Ni2B (space group I4/mcm, #140), +1% equibiaxial strain in (100) | DFT (PBE) | atomic volume: 8.9 A^3/atom [expt.: unstrained Ni2B (I4/mcm): volume 8.82 Å³/atom (diffraction)]
Zn6SSe5 (space group Cm) | optB88-vdW | atomic volume: 23.4 A^3/atom
ZnLa2TiO6 (space group R-3, #148) | DFT (PBE) | atomic volume: 12.6 A^3/atom [expt.: ZnLa2TiO6 (P21/c): volume 12.33 Å³/atom (diffraction)]
BaHgPbSe3 (space group P-6), at 2 GPa | PET-OMat-S (machine-learned potential) | atomic volume: 32.2 A^3/atom
GeSi5 (space group C2/m), -2% uniaxial strain along [010] | GFN1-xTB (tight binding) | atomic volume: 22.1 A^3/atom
TaNb3N4 (space group P-6m2, #187), uniaxially strained by +1.6% along [11-20] | DFT (PBE) | atomic volume: 10.8 A^3/atom
CdZn3Te4 (space group P3m1, #156), uniaxially strained by +1.5% along [0001] | SevenNet-l3i5 (machine-learned potential) | atomic volume: 31.5 A^3/atom
Fe4Co3Pt (space group Cmmm, #65) | DFT (PBE) | atomic volume: 12.2 A^3/atom